Calculated properties

With hybrid DFT (HSE06), we obtain for A15 V3Ir [Pm-3n] a formation energy of -0.6 eV per atom.
Calculations on osmium [P6₃/mmc, No. 194] with r2SCAN, at 300 K with vibrations yield a volume of 14 Å³ per atom. Experiment gives Os (P63/mmc) a volume of 13.98 Å³/atom (diffraction).
Calculations on rock-salt KBr [Fm-3m] (on the r2SCAN+rVV10 structure) with G0W0 from HSE06 yield a theoretical least direct gap of 7.71 eV. In experiments on KBr (Fm-3m), the band gap is 7.4 eV.
With revPBE+D3, we obtain for cubic perovskite barium iridate a lattice constant a of 4.036 Å. Measurements on it find a = 4.101 Å (diffraction).
With SCAN, we obtain for L12 PdCu3 [Pm-3m] a volume of 12 Å³ per atom. Measurements on it find a volume of 12.56 Å³/atom (diffraction).
With r2SCANh, we obtain for FeSi-type osmium monosilicide (with r2SCAN cell and atomic positions) a theoretical least direct gap of 1.15 eV. Measurements on it find a band gap of 0.34 eV (direct).
With BEEF-vdW, we obtain for neodymium hexaboride [Pm3̄m, No. 221] a formation energy of -0.5 eV per atom. Experiment gives it a formation enthalpy of -327 kJ/mol (at 298 K).
With DFT-PBEsol, we obtain for ferric selenite [P6₃/m, No. 176] a spin moment of Fe of 3.60 μB.